First-principles data

## Ge2SiC(11-20) surface [P3m1], 5.4 Å film
DFT-PBE results
surface energy σ: 0.8 J m⁻²

## C40 chromium disilicide(0001) surface, 10.5 Å film
PET-OMAD-S+D3(BJ) (machine-learned potential) results
surface energy σ: 2.8 J m⁻²

## LaNiZn [P-62m], (10-10) surface, 18.9 Å film
PET-OMat-S (machine-learned potential) results
surface energy σ: 1.0 J m⁻²

## ordered In0.5Al0.5N(11-20) surface [P3m1], 5.0 Å film
DFT-PBE results
ionization energy: 5.1 eV

## berndtite (stannic sulfide) [P-3m1], freestanding sheet, 4 layers
DFT-HSE06 results
theoretical electronic band gap: 2.2 eV
experiment: SnS2 (P-3m1): band gap 2.27 eV (monolayer)

## LiNO2 [Imm2]
HSE06@PBE results
theoretical electronic band gap: 4.1 eV

## silicon(IV) sulfide [P42/nmc]
HSE06@PBE results
theoretical Eg^dir: 3.005 eV

## Ga3Al3As5Sb [P3m1]
RPBE+D3 results
remark: doubtful: it includes the strain energy of another functional's geometry
heat of formation: -0.3 eV/atom

## AgO4I [I-42m], (100) surface, 7.8 Å film
DFT-PBEsol results
nearest-neighbor distance averaged over all atoms: 1.895 Å
slab thickness between the outermost nuclei: 7.407 Å
min. internuclear distance: 1.806 Å

## La4Y2O9 [P3m1], lanthanum-site hafnium (Hf_La) (site 3 of 4), 1 in 12
DFT-PBE results
net spin magnetic moment per cell: 1 Bohr magnetons
maximum site-projected spin moment: 0.101 Bohr magnetons

## 3R-CaSi2 [R-3m], (10-11) surface, 12.9 Å film
DFT (LDA) results
theoretical electronic band gap: 0.0 eV
experiment: bulk CaSi2 (3-layer polytype, R-3m): band gap 0 eV (metallic, no gap)

## FeSi-type RuSi [P213], (001) surface, 9.5 Å film
DFT-PBE results
work function φ: 4.6 eV

## Co2ZrSi2(100) surface [I4/mmm], 5.6 Å film
DFT-PBEsol results
nearest-neighbor distance averaged over all atoms: 2.314 Å
slab thickness between the outermost nuclei: 3.970 Å
min. internuclear distance: 2.161 Å

## α-germanium(II) selenide, freestanding sheet, 2 layers
DFT-PBE results
theoretical electronic band gap: 1.0 eV
experiment: GeSe (Pnma): band gap 1.26 eV (nanostructure, 4 layers, diffuse reflectance)

## ordered Sn0.125Ge0.875 [Amm2], tin-site aluminum (Al_Sn), 1 in 4
DFT-r2SCAN results
energy of substitution: -0.1 eV

## InGa5As6 [Cm]
DFT-PBEsol results
average volume per atom: 24 Å^3/atom

## theta-aluminum(III) oxide(110) surface, 8.6 Å film
PBE+D3(BJ) results
remark: doubtful: it includes the strain energy of another functional's geometry
surface energy σ: 2.3 J m⁻²
experiment: Al2O3 (phase not stated): mean surface energy 0.905 J/m² (polycrystal)

## Al2PSb [R3m], (11-20) surface, 6.2 Å film
WC results
remark: doubtful: it includes the strain energy of another functional's geometry
surface energy σ: 0.7 J m⁻²

## CrMoB4 [Immm]
rSCAN results
D(E) averaged from about 0.4 eV below to about 0.4 eV above EF: 0.401 states/eV per atom
near-EF spin polarization: 26.83 %
maximum site-projected spin moment: 2.359 Bohr magnetons

## ScInGaN3(11-20) surface [P3m1], 9.5 Å film
DFT (LDA) results
remark: doubtful: the gap is so narrow that the bands may be crossed or inverted
theoretical Eg^dir: 0.137 eV

## HfZrCo2Ni2Si4 [C2/m]
DFT-r2SCAN results
D(E) averaged from about 0.4 eV below to about 0.4 eV above EF: 0.615 states/eV per atom

## SnGeSe2 [Pmc21]
rev-vdW-DF2 results
heat of formation: -0.4 eV/atom

## ordered Mg0.5Cd0.5I0.5Cl1.5, freestanding sheet
DFT (LDA) results
ionization energy: 7.1 eV

## NbMoSe3Te [P3m1], neutral niobium self-interstitial (Nb_i), 24-atom cell
rev-vdW-DF2 results
remark: doubtful: the average over energy may be far from the value at the Fermi level itself, and can even change the other way
D(E) averaged from about 0.4 eV below to about 0.4 eV above EF: 0.554 states/eV per atom